Within DFT (PBEsol), AgCu2Sn (Pmn21) (+0.5% biaxial strain in the (001) plane) is found to have a lattice constant a of 4.460 Å, a lattice constant b of 5.050 Å, a lattice constant c of 5.486 Å, a density of 9.507 g/cm³, a mean distance to the nearest neighbour of 2.708 Å and a shortest distance from Cu to its first shell of neighbours of 2.686 Å.
AlGaSc2N4 (P3m1, No. 156) was studied in LAK, where its mean electron mass equals 0.32 electron masses.
Within PBE+D3(BJ), Mo2SSe3 (P-3m1, No. 164) (-1.6% biaxial strain parallel to (0001)) is found to have a strain normal to the (0001) plane of 0.655 %.
Within DFT (PBEsol), Ti3Sn (Pm-3m) (remark: doubtful) is found to have a mean Fermi velocity of 1.945 10⁵ m/s.
L10 PtFe was studied in EAM (force field), where its energy relative to the CsCl type structure equals 1.66 meV/atom.
GeSi2N4 (Cc, No. 9) was studied in DFT (PBE), where its lattice constant a equals 6.578 Å, its lattice constant b equals 9.393 Å, its lattice constant c equals 5.721 Å, its density equals 4.239 g/cm³, its mean distance to the nearest neighbour equals 1.762 Å and its β of the conventional cell equals 125.0 °.
Within DFT (PBE), SnZrHf2O8 (P-42m, No. 111) is found to have a density of 8.501 g/cm³, a mean distance to the nearest neighbour of 2.074 Å, a lattice constant a of 5.135 Å, a lattice constant c of 5.148 Å and a mean distance from the Sn site to its 4 nearest neighbours of 1.994 Å.
Within DFT-LDA, LaKO2 (R-3m, No. 166) is found to have a lattice constant a of 3.663 Å, a lattice constant c of 18.14 Å, a density of 4.965 g/cm³, a mean distance to the nearest neighbour of 2.517 Å, a shortest distance from K to its first shell of neighbours of 2.807 Å and a longest distance from K to its first shell of neighbours of 2.807 Å. In experiments on LaKO2 (R-3m), a = 3.7, c = 18.71 Å (α-NaFeO2 type, X-ray powder diffraction) and the density is 4.68 g/cm³ (α-NaFeO2 type, powder, directly measured, not X-ray density).
Ni3Ag3GaBi (Pmm2) was studied in PET-OMat-S (machine-learned potential) (remark: without LO-TO splitting), where its top optical phonon equals 274 cm⁻¹.
Within DFT (PBE), AlMnLa2S6 (P4/mmm, No. 123) (remark: doubtful) is found to have a net moment of 0.38 μB per atom.
cotunnite-type SrCl2 (Pnma, No. 62) was studied in DFT (PBEsol), where its volume equals 24.9 Å³ per atom. When SrCl2 (Fm-3m) is measured, the volume is 28.30 Å³/atom (diffraction).
AlGaPSb (P3m1, No. 156) was studied in r2SCAN meta-GGA, where its elastic Debye temperature equals 357.4 K.
δ-GaSe (P63mc, No. 186) (+1.2% biaxial strain parallel to (0001)) was studied in PBE+D3(BJ) (remark: without LO-TO splitting), where its top optical phonon equals 298 cm⁻¹. As measured, unstrained GaSe (ε, P-6m2) has a highest zone-centre phonon of 308.6 cm⁻¹ (298 K, A1' mode, Raman).
Within DFT (PBEsol), hexagonal Ni2Si is found to have a volume of 10.6 Å³ per atom. In the lab, Ni2Si (P63/mmc) shows a volume of 10.22 Å³/atom (diffraction).
PtPdSi2 (P21/m, No. 11) was studied in r2SCAN+rVV10, where its density of states within about 0.2 eV of the Fermi level equals 0.234 states/eV per atom.
Within r2SCAN+rVV10, H4FePtO4 (P2/m) is found to have a density of states within about 0.2 eV of the Fermi level of 0.162 states/eV per atom, a spin polarisation near the Fermi level of -15.82 % and a largest spin moment on one atom of 3.492 μB.
Al6Cu2Co (I4/mmm, No. 139) (pressure: 3 GPa) was studied in DFT-LDA, where its volume equals 14.6 Å³ per atom.
Within LAK, Sn2Ge3Pb3 (P3m1, No. 156) is found to have an energy of formation of 0.21 eV per atom.
MgPbO3 (R3c) was studied in DFT (PBE), where its shear modulus (Hill average) equals 64.57 GPa, its Young's modulus (Hill average) equals 163.8 GPa, its elastic constant C11 equals 220.6 GPa, its elastic constant C12 equals 90.56 GPa and its elastic constant C13 equals 67.35 GPa.
AlTa6GeC4 (P-6m2, No. 187) was studied in rev-vdW-DF2 (remark: doubtful: it includes the strain energy of another functional's geometry), where its energy of formation equals -0.63 eV per atom.
AlYIn2N4 (P1, No. 1) was studied in HSEsol, where its theoretical band gap equals 1.98 eV.
Within r2SCAN meta-GGA, Mo5W2N7 (P-6m2, No. 187) (+2% biaxial strain parallel to (0001)) (remark: doubtful) is found to have an energy relative to the unstrained cell of 17.01 meV/atom.
Within GLLB-SC, ZrO2 (P42/nmc) is found to have a mean electron mass of 1.02 electron masses.
AlRu2W (Fm-3m, No. 225) (in the NbRu2Al lattice) was studied in optB88-vdW, where its density of states within about 0.2 eV of the Fermi level equals 1.101 states/eV per atom and its mean Fermi velocity equals 2.309 10⁵ m/s.